Computed values

Q: What does r²SCAN give for NiSi2 (Fm-3m)?
A: The bulk modulus is 162 GPa.

Task: estimate the r²SCAN result for MgAu2GeTe4 (I-42m, tetragonal).
Answer: density 6.62 g/cm³, cohesive energy 2.94 eV/atom and states at Fermi level 0.015 per eV per atom

Q: What does r2SCAN+U+rVV10 give for W2HCl5 (Cm)?
A: The density is 5.04 g/cm³ and the energy above competing phases is 86 meV/atom.

Task: estimate the r2SCAN+rVV10 result for the (10-1) facet of Rb2HgZn2GeTe6 (P2_1, monoclinic).
Answer: surface energy 0.15 J/m²

Task: estimate the r2SCAN+rVV10 result for K2InAlSn4 (Cc, monoclinic).
Answer: magnetic moment 0.00 μB per atom

Q: What does r²SCAN give for CoS (cobalt(II) sulfide) (P6_3mc, hexagonal)?
A: The bulk modulus is 69 GPa.

Task: estimate the r2SCAN+rVV10 result for CsMnBi (P4/nmm).
Answer: density 6.25 g/cm³, energy above competing phases -35 meV/atom and cohesive energy 2.66 eV/atom

Task: estimate the r2SCAN+U result for CuBe4O4F (P3m1, trigonal).
Answer: formation energy -2.74 eV per atom

Q: What does r2SCAN, for the best-conducting or the mean polarisation give for Ba4Rh6O19 (I23, cubic) (wavelength: 633, thickness: 10) (remark: above a zero of ε1 at 1.61 eV that is too damped to count)?
A: The energy of the lowest plasmon for the best-conducting or the mean polarisation is 22.03 eV.

Q: What does HSE06 with spin-orbit coupling where it matters, over all directions give for GeSiAs2 (Cm, monoclinic)?
A: The electron effective mass is 0.37 electron masses.

Task: estimate the HSE06 with spin-orbit coupling result for NaAg3Zn2Si2Se8 (P-4, tetragonal) (donors: 10, acceptors: 10, bias: 0.3).
Answer: theoretical excess of its least direct gap over that gap 0.01 eV and density-of-states mass of the n side's electrons 0.20 mₑ

Task: estimate the r²SCAN result for Ni3Pd4 (C2/m, monoclinic).
Answer: formation energy 0.03 eV per atom

Q: What does r2SCAN+U give for Ti3O5 (Cmc21)?
A: The volume is 11.8 Å³ per atom.
In experiments on Ti3O5 (Cmcm), the volume is 10.77 Å³/atom (diffraction).

Q: What does r²SCAN give for BaAgCuSiTe4 (P31)?
A: The density is 5.52 g/cm³ and the cohesive energy is 3.45 eV/atom.

Task: estimate the r2SCAN+rVV10 result for the (121) facet of AgGaGeSe4 (I-4, tetragonal).
Answer: surface energy 0.61 J/m²

Q: What does optB86b-vdW give for TaOsSb (F-43m, cubic)?
A: The volume is 19.8 Å³ per atom.

Task: estimate the r2SCAN+rVV10 result for Pb3Bi2Te6 (R-3m, rhombohedral).
Answer: shear modulus 22 GPa and Young's modulus 54 GPa

Task: estimate the r²SCAN result for LiSiBS4 (I-4).
Answer: reflectance at 58.4 nm by TDDFT 13.6 %, reflectance at 30.4 nm by TDDFT 0.28 %, depth of absorption at 58.4 nm by TDDFT 15.6 nm and depth of absorption at 30.4 nm by TDDFT 237.4 nm

Q: What does r2SCAN+U with independent particles and r2SCAN+U's gap, at long wavelengths give for FeVO3 (R32, rhombohedral)?
A: The long-wave birefringence by independent particles is 0.047 and the long-wave refractive index by independent particles is 3.19.

Task: estimate the r²SCAN result for Co3Mn10N13 (C2/m, monoclinic).
Answer: bulk modulus 241 GPa

Task: estimate the a fit to the RPA's screening (on r2SCAN's bands) result for YIn7N8 (P3m1, trigonal).
Answer: inverse range of the screening 1.30 Å⁻¹

Task: estimate the r2SCAN+rVV10 result for KCd2AlTe4 (I-42m).
Answer: magnetic moment 0.00 μB per atom

Q: What does GGA-PBEsol give for CsPdTe (Pnma, orthorhombic)?
A: The formation energy is -0.68 eV per atom.

Task: estimate the r2SCAN, for the best-conducting or the mean polarisation result for MgCu (Pm-3m).
Answer: energy of the lowest plasmon for the best-conducting or the mean polarisation 12.07 eV